DFT results

formula	space group	case	experimental value	functional	remark	result
orthorhombic Zr-Sc-Rh-In compound Zr₃Sc₃Rh₄In₆	Amm2	-	-	GAM	-	formation energy -0.50 eV per atom
rhombohedral SrIn₂As₂ (strontium indium arsenide)	R3̄m	at the lattice parameters of SrAl₂As₂	-	HSE06	-	computed minimum direct band gap 1.023 eV
tetragonal Ca₂AuCu₄As₃ (calcium gold copper arsenide)	P4̄m2	-1.2% (001) biaxial strain	-	v2-sregTM	-	electronic DOS in a window of about ±0.2 eV centered on the Fermi energy 0.296 states/eV per atom
CaMgZnSi2	I-4m2	on the lattice of CaAgZnSi2	-	MACE-MPA-0 (machine-learned potential)	-	compression modulus 72 GPa
tetragonal GaBN₂	P4̄m2	-	-	PBEsol	-	m_h* (harmonic average over directions) 0.540 m_e; G_VRH 178.2 GPa; isotropic Young's modulus in the Voigt–Reuss–Hill (VRH) scheme 436.5 GPa; single-crystal elastic constant C11 528.2 GPa; single-crystal elastic constant C12 61.10 GPa
NpH2	Fm-3m	-	a = 5.343 Å, density = 10.41 g/cm³ (fluorite)	PBEsol	not the ground state	unit cell dimension a 5.142 Å; density 11.68 g/cm³; average nearest-neighbor distance 2.227 Å; minimum first-shell distance around Np 2.227 Å; longest Np–X distance (X = first-shell neighbor) 2.227 Å
Mg2TlSbN4	Pmn21	on the lattice of Mg2InSbN4	-	HSE06	-	computed minimum direct band gap 1.883 eV
monoclinic Pb₆Sn₄Se₄TeS₅	Pm	-	-	r²SCAN	-	unit cell dimension a 7.525 Å; b 4.268 Å; lattice parameter c 17.72 Å; density 6.838 g/cm³; average nearest-neighbor distance 2.869 Å; β (conventional cell) 97.65 °
rhombohedral Cu-Ag-In compound Cu₃Ag₃In₂	R3̄m	+3% biaxial strain parallel to (101̄0), zero out-of-plane strain	-	r²SCAN	doubtful: the k-mesh, or the interpolation on it, may be too coarse	electronic DOS in a window of about ±0.2 eV centered on the Fermi energy 0.311 states/eV per atom
Ru3PtAl4	R-3m	+0.75% biaxial strain in the (0001) plane	-	r²SCAN	-	strain perpendicular to the (0001) plane -0.500 %
tetragonal Mn-Cd-Al compound MnCdAl₂	I4/mmm	-	-	HSE12s	-	electronic DOS in a window of about ±0.4 eV centered on the Fermi energy 0.269 states/eV per atom; largest single-site spin moment (m_max) 4.183 μB
Rb2MnFeC6N6	Fm-3m	+1% uniaxial strain along [111]	-	HSE06	-	total magnetic moment per atom 0.06 μB/atom
rhombohedral In₂Al₅As₆Sb	R3m	[11̄00] axis strained uniaxially by +0.75%	-	PBEsol	-	E(ε) − E(0) 0.234 meV per atom; uniaxial stress σ (positive in tension) 0.524 GPa
orthorhombic W-Ni compound W₅Ni	Cmmm	-	-	SevenNet-l3i5 (machine-learned potential)	-	formation energy 0.07 eV per atom
davemaoite (calcium metasilicate)	Pm3̄m	-	CaSiO3 (P-1): volume = 13.26 Å³/atom (diffraction)	r²SCAN	-	cell volume per atom 9.1 A^3/atom
monoclinic ZrTiS₄ (zirconium titanium sulfide)	P2/m	-1.5% (100) biaxial strain	-	LDA	-	cell volume per atom 18.6 A^3/atom